Computed values

SrRu<sub>2</sub>O<sub>6</sub>(10-11) (P-31m), 6.8-Å-thick slab by DFT-HSE06 => calculated band-gap energy 0.60 eV [observed: bulk SrRu2O6 (P-31m): band gap = 0.4 eV (single crystal, 10 K, Ru L3 RIXS)]